DFT results

PtNi3Ge2Si2 (space group Pm) (-1% biaxial strain in the (001) plane) was studied in PBEsol, where its theoretical band gap equals 0.0 eV.
B1 InAs was studied in PET-MAD-S 1.6 (machine-learned potential), where its volume equals 23 Å³/atom. Experiment gives InAs (F-43m) a volume of 27.79 Å³/atom (diffraction).
Within MACE-MPA-0 (machine-learned potential), CuInSn2 (space group P-6m2) (remark: without LO-TO splitting) is found to have a highest zone-center phonon frequency of 151 cm-1.
Within PBEsol, LiAg2Ge (space group Fm-3m) is found to have a bulk modulus of 81 GPa.